[rev-vdW-DF2] Al2SeS in P-3m1: calculated smallest direct gap = 2.282 eV
[B1WC] ZnGa₂GeO₆ in P3̄m1: calculated smallest direct gap = 0.761 eV
[HSE06] LiLaO₂ in P4/nmm, lattice fixed to that of LiYO₂: calculated smallest direct gap = 2.314 eV
[HSE06] BeHg₃Se₂Te₂ in Pmm2: calculated smallest direct gap = 0.261 eV
[HSE06] SrPtF₆ in Fm3̄m, (001) plane strained biaxially by +4.5%, remaining dimensions unchanged: calculated smallest direct gap = 4.733 eV, energy relative to the unstrained cell = 26.32 meV/atom, mean in-plane stress, positive in tension = 4.198 GPa
[GW (G₀W₀@PBE)] rutile MgF₂ in P4₂/mnm, (001)-plane biaxial strain: -1%: calculated smallest direct gap = 11.61 eV; vs expt.: unstrained MgF2 (P42/mnm): band gap = 12.4 eV (reflectance)
[optPBE-vdW] TeSe₂ in P4₁2₁2: calculated smallest direct gap = 1.011 eV
[MVS] TiPt₂S₄Te₂ in C2/m: calculated smallest direct gap = 0.392 eV